Calculated properties

| compound | space group | case | theory | result | measured |
|---|---|---|---|---|---|
| PtNi2Zr | I4/mmm | - | phonons alone in PBEsol, at 300 K | electron mean free path at 300 K 11.8 nm | - |
| CuYCl | P-3m1 | - | r2SCAN, from the optical spectrum | free-carrier plasma energy 3.08 eV | - |
| SnS | P21/m | - | vdW-DF-cx | atomic volume 23.5 Å³ per atom | SnS (Pnma): volume = 24.19 Å³/atom (diffraction) |
| GaKO2 | Pna21 | - | r2SCAN | magnetization M 0.00 μB/atom | - |
| Pt2O3F2 | C2/m | temperature: 300 | Boltzmann equation in PET-MAD, on a structure that the potential relaxed and DFT didn't | direction-averaged lattice thermal conductivity at 300 K from the phonon BTE with a machine-learning interatomic potential 30.55 W m⁻¹ K⁻¹; lattice thermal conductivity along the most conductive direction at 300 K from the Boltzmann transport equation with a machine-learned potential 71.71 W m⁻¹ K⁻¹; phonon thermal conductivity κph in the direction where it is lowest, from the Boltzmann equation with an ML potential at 300 K 6.95 W m⁻¹ K⁻¹; κL,max/κL,min at 300 K (MLIP, BTE) 10.32; κL,avg (300 K, isotopically pure, BTE, MLIP) 30.94 W m⁻¹ K⁻¹; mean relative phonon linewidth at 300 K (BTE, machine-learning potential) 0.7 % | - |
| MoO3 | P21 | - | r2SCAN+D4 | magnetization M 0.00 μB/atom | - |
| Ba4AsNTe | I4mm | - | HSE06 | calculated VBM–CBM gap 1.02 eV | - |
| ZrKS2 | P63/mmc | - | r2SCAN | magnetization M 0.00 μB/atom | - |